Computed values

Ir2ZnGa (space group Fm-3m)
functional: LDA
volume per atom: 13 Å^3/atom

Ga3Al3Ni4Mo2 (space group I4/mmm, #139)
functional: PBEsol
incompressibility: 183 GPa

copper(I) nitride (Cu3N) (space group Pm-3m, #221), +1.5% uniaxial strain along [111]
functional: r2SCAN
lowest ω_opt(Γ) (< 0 if imaginary): 87.48 cm-1

PbMnRb2S4 (space group I-42m, #121)
functional: PBEsol+DMFT
remark: not the ground state
long-time d-shell moment in the paramagnet (maximum over sites): 4.774 Bohr magnetons
largest equal-time local magnetic moment of any d shell: 4.798 Bohr magnetons

IrLaH6 (space group R-3m, #166), +2.4% biaxial strain in the (11-20) plane
functional: MACE-MPA-0 (machine-learned potential)
strain energy per atom: 4.770 meV atom⁻¹
mean biaxial stress (tension positive): 3.289 GPa

CuScLaSi2 (space group I-4m2, #119)
functional: r2SCAN
intrinsic resistivity at 300 K: 67 micro-ohm cm

Fe2Mn4Si3Ge3 (space group Imm2, #44)
functional: r2SCAN
total magnetic moment per atom: 1.0 μB/atom

ReLaSi2 (space group Cmcm, #63)
functional: PBEsol
average DOS within approximately ±0.2 eV of the Fermi level: 0.570 states/eV per atom
Hill-averaged shear modulus GH: 59.47 GPa
Hill Young's modulus EH: 153.6 GPa
Poisson's ratio (Voigt–Reuss–Hill average): 0.291
longitudinal wave speed cL in a polycrystal: 4.919 km s⁻¹
transverse sound velocity vt of the polycrystalline aggregate: 2.670 km s⁻¹

AlGa2InSb2As2 (space group Amm2, #38)
functional: PET-MAD-S 1.6 (machine-learned potential)
longitudinal wave speed cL in a polycrystal: 4.275 km s⁻¹
transverse sound velocity vt of the polycrystalline aggregate: 2.415 km s⁻¹
θD^el: 265.8 K

stannite copper cadmium germanium selenide (space group I-42m, #121), +0.8% uniaxial strain along [100]
functional: r²SCAN+D3(BJ)-ATM
strain energy per atom: 0.198 meV atom⁻¹
axial stress under uniaxial loading (tensile positive): 0.348 GPa

HfRaO3 (space group Pm-3m, #221)
functional: PBEsol
lowest ω_opt(Γ) (< 0 if imaginary): 107.8 cm-1
one-third of the trace of the high-frequency dielectric tensor: 4.840
long-wavelength index of refraction (isotropic average): 2.200
birefringence Δn (ne − no): 0.000

gallium antimonate (GaSbO4) (space group C2/m, #12), on the lattice of ScSbO4
functional: r²SCANh+SOC
calculated electronic band gap: 2.0 eV

ZnCsAs (space group P63/mmc, #194)
functional: r2SCAN
hole effective mass mh* harmonically averaged over directions: 0.131 m₀

NiSrP (space group P-6m2, #187), on the lattice of SrPtP
functional: r2SCAN
remark: doubtful
maximum spin magnetic moment on a single atom: 0.224 Bohr magnetons

Cs2AuI (space group P4/mmm)
functional: BEEF-vdW
lowest ω_opt(Γ) (< 0 if imaginary): 28.35 cm-1

AlGa4Sb5 (space group I-4, #82)
functional: PET-OMAD-S (machine-learned potential)
lowest ω_opt(Γ) (< 0 if imaginary): 64.41 cm-1

Al2GaN3 (space group Immm, #71)
functional: DSH
calculated electronic band gap: 4.8 eV
measured: Al2GaN3 (alloy, P63mc): band gap 4.87 eV (film, optical transmittance and reflectance)

AuRb2H5 (space group I4mm, #107)
functional: HSE06
volume per atom: 20 Å^3/atom

kotulskite (palladium monotelluride) (space group P63/mmc, #194)
functional: AM05
lowest ω_opt(Γ) (< 0 if imaginary): 75.72 cm-1

Hf3ZrSe8 (space group C2/m)
functional: r2SCAN
mass per unit volume: 6.862 g/cc
average nearest-neighbor distance: 2.633 angstrom
cell parameter a: 12.05 angstrom
unit cell dimension b: 7.644 angstrom
length of lattice vector c: 6.610 angstrom
conventional unit-cell parameter β: 90.02 °

Ga2AgTa (space group P4/mmm, #123)
functional: PBEsol
average DOS within approximately ±0.2 eV of the Fermi level: 0.297 states/eV per atom
Hill-averaged shear modulus GH: 57.42 GPa
Hill Young's modulus EH: 152.6 GPa
elastic stiffness c11: 203.2 GPa
elastic stiffness c12: 129.9 GPa
elastic stiffness c13: 115.0 GPa

Al2GaB2As5 (space group R3m, #160)
functional: PET-MAD-S 1.6 (machine-learned potential)
remark: without LO-TO splitting
maximum zone-center phonon frequency (no LO-TO splitting): 656 cm-1

SnIn2Te3S2 (space group P1, #1)
functional: HSE06
remark: doubtful: it includes the strain energy of another functional's geometry
enthalpy of formation: -0.3 eV atom⁻¹

Sb2O2S (space group Pnnm, #58)
functional: MACE-MPA-0 (machine-learned potential)
enthalpy of formation: -1.0 eV atom⁻¹